{"formula": "CaIrLa2", "case": "(11-20)-oriented slab, film thickness ~8 Å, plane indexed on the ordered lattice, Sr replacing the outermost Ca atoms", "xc": "HISS", "computed band-gap energy [eV]": 0.0}
{"formula": "NbO", "case": "(110)-oriented slab, ~10 Å thick", "xc": "vdW-DF2", "computed band-gap energy [eV]": 0.0}
{"formula": "AsBa2BiHg (100)", "sg": "Cmc2_1", "case": "d_slab = 9.6 Å", "xc": "HISS", "computed band-gap energy [eV]": 0.7}
{"formula": "perovskite KO3Ta", "xc": "MS2", "computed band-gap energy [eV]": 2.4, "experimental value": "band gap 3.5 eV (powder, diffuse reflectance)"}
{"formula": "Cd3Hg2S2Te3", "sg": "R3m", "xc": "HISS", "computed band-gap energy [eV]": 0.3}
{"formula": "Ag2LiO4P", "sg": "I-4", "xc": "PBE0", "computed band-gap energy [eV]": 3.5}
{"formula": "VAl12", "sg": "Im-3", "case": "(001) surface, 11.3 Å film", "xc": "PBEsol+DMFT", "computed band-gap energy [eV]": 0.0}
{"formula": "Cu3NiO14V4", "sg": "P1", "xc": "HSE06", "computed band-gap energy [eV]": 3.1}
{"formula": "Al5Ge4InRh2Y6", "sg": "Amm2", "xc": "HSE06", "computed band-gap energy [eV]": 0.0}
{"formula": "Ir2Ti2Y (100)", "sg": "I4/mmm", "case": "d_slab = 8.4 Å", "xc": "HSE06", "computed band-gap energy [eV]": 0.0}
{"formula": "F4LiMn (010)", "sg": "P2_1/c", "case": "d_slab = 11.6 Å", "xc": "HISS", "computed band-gap energy [eV]": 5.2}
{"formula": "O3Sr2Zn", "sg": "C2/c", "xc": "HSE12s", "computed band-gap energy [eV]": 4.5}
{"formula": "AcZn2VN4", "sg": "I-42m", "xc": "PBEsol", "computed band-gap energy [eV]": 1.1}
{"formula": "AlPt2", "sg": "Pnma", "xc": "HSE06", "computed band-gap energy [eV]": 0.0}
{"formula": "As3B8P5", "sg": "Cm", "xc": "HSE06", "computed band-gap energy [eV]": 1.6}
{"formula": "Al4As3InP2", "sg": "Cm", "xc": "HISS", "computed band-gap energy [eV]": 2.4}
{"formula": "AuRbS2 (100)", "sg": "Cmcm", "case": "d_slab = 11.4 Å", "xc": "HSE06", "computed band-gap energy [eV]": 1.6}
{"formula": "IrP4Rh", "sg": "Pc", "xc": "GW (G0W0@r²SCAN)", "computed band-gap energy [eV]": 1.1}
{"formula": "Pb2CdTe3", "sg": "P-3m1", "case": "(11-20) surface, 11.1 Å film", "xc": "optB88-vdW", "computed band-gap energy [eV]": 0.8}
{"formula": "TlNO2", "sg": "P3121", "xc": "HSE12s", "computed band-gap energy [eV]": 3.5}
{"formula": "Al4CdP3SbSe", "sg": "Pm", "xc": "r²SCAN+D3(BJ)", "computed band-gap energy [eV]": 0.9}
{"formula": "Ir2PdTi3 (101)", "sg": "P4/mmm", "case": "d_slab = 11.1 Å", "xc": "r²SCAN+SOC", "computed band-gap energy [eV]": 0.0}
{"formula": "NiRuSi", "sg": "Pnma", "xc": "HSE06", "computed band-gap energy [eV]": 0.0}
{"formula": "BrCaHS (11-20)", "sg": "P6_3mc", "case": "d_slab = 10.8 Å", "xc": "PBEsol", "computed band-gap energy [eV]": 4.0}
{"formula": "Ba2Nb4O15Sr3", "sg": "P3m1", "xc": "HSE06", "computed band-gap energy [eV]": 4.2}
{"formula": "Hg2S4Si (101)", "sg": "I-42m", "case": "d_slab = 15.1 Å", "xc": "r²SCAN+D3(BJ)", "computed band-gap energy [eV]": 1.8}
{"formula": "InNbO4 (001)", "sg": "P2/c", "case": "d_slab = 7.7 Å", "xc": "HSE06", "computed band-gap energy [eV]": 4.2}
{"formula": "Hg2MgTe3", "sg": "Imm2", "xc": "HSE06", "remark": "doubtful: two programs disagree under PBEsol", "computed band-gap energy [eV]": 0.9}
{"formula": "KSScTe", "sg": "C2/m", "xc": "DD-PBE0", "computed band-gap energy [eV]": 1.5}
{"formula": "GeHgSb2 (110)", "sg": "I-42d", "case": "d_slab = 6.7 Å", "xc": "r²SCAN+SOC", "computed band-gap energy [eV]": 0.0}
{"formula": "Al4MnPt2 (10-11)", "sg": "R-3m", "case": "d_slab = 10.8 Å", "xc": "BEEF-vdW", "computed band-gap energy [eV]": 0.0}
{"formula": "As2K2PbSn", "sg": "P3m1", "xc": "HSE06", "computed band-gap energy [eV]": 0.6}